Computed values

DFT (PBEsol) predicts that Fe₃C₄ in Fd3̄m, no. 227 has a net moment of 0.41 μB/atom. MACE-MPA-0 (machine-learned potential) predicts that lithium calcium orthosilicate in P3₁21, no. 152 has a volume of 11.1 Å³/atom. Experiment gives Li2CaSiO4 (I-42m) a volume of 10.33 Å³/atom (diffraction). DFT (PBEsol) gives HgGaTe2 in R-3m (remark: without LO-TO splitting) a top optical phonon of 146 cm-1. rSCAN predicts that Fe₂SrP₄O₁₄ in P1̄, no. 2 (-3% biaxial strain in the (001) plane) (remark: not the ground state; doubtful) has a hole mass (harmonic mean over directions) of 1.570 m_e.